crystal  symmetry  case  theory  remark  result  experiment
Nb2CoCu  I4/mmm  -  r²SCAN  -  volume per atom 14 Å³ per atom  -
CoNiCu4Al4  Cm  -  vdW-DF3-opt1  -  DOS within ~0.2 eV of EF 0.531 states/eV per atom  -
CsCdCoH6  P312  at 3 GPa  vdW-DF3-opt1  -  calculated lowest direct bandgap 1.880 eV  -
C15 ZrCo2  -  -  EAM (force field)  -  bulk modulus B 162 GPa  bulk modulus = 153 GPa
Zn3P2O8  P-1  uniaxial [010] strain of -2.25%  MACE-MPA-0 (machine-learned potential)  -  volume per atom 12 Å³ per atom  unstrained Zn3P2O8 (C2/c): volume = 12.80 Å³/atom (diffraction)
K2HgCl4  C2/m  -  r²SCAN  -  electron band mass 0.51 m_e  -
ordered Zn0.2Hg0.8Se0.2Te0.8  Imm2  -  HSE  -  calculated lowest direct bandgap 0.181 eV  -
La3Cd4  Immm  -  r²SCAN  -  volume per atom 29 Å³ per atom  -
ordered NaO4I0.5Br0.5  I-4m2  -  MACE-MPA-0+D3(BJ) (machine-learned potential)  doubtful: it relaxed to a cell whose proportions differ from the given one's by over 8%  lowest optical-branch frequency at the BZ center (negative for an imaginary mode) -110.6 cm-1  -
PtGeS  Pca21  -  MACE-MPA-0 (machine-learned potential)  -  volume per atom 17 Å³ per atom  -
VMnFeZn  F-43m  -  MS-PBEl  doubtful  DOS within ~0.2 eV of EF 0.716 states/eV per atom; average Fermi velocity 1.916 10⁵ m/s; spin polarization near EF -88.01 %; largest atomic spin magnetic moment 2.813 μ_B  -
Y6As5S  C2/m  (001)-plane biaxial strain: +1%  r²SCAN  -  DOS within ~0.4 eV of EF 0.165 states/eV per atom; strain-induced change in total energy 2.291 meV per atom; average in-plane normal stress (+ tensile, − compressive) 1.555 GPa  -